Calculated properties

2-MnP<sub>4</sub>, structure relaxed at the r²SCAN level | r2SCAN0 | calculated E<sub>gap</sub>: 2.45 eV; vs measured: MnP4 (monoclinic 8-layer (8L), C2/c): band gap 0.28 eV (single crystal, thermal gap, twice the resistivity activation energy, resistivity vs temperature)
2H-WSe2 in P63/mmc | HSEsol | calculated E<sub>gap</sub>: 1.60 eV; vs measured: band gap 1.2 eV (2H)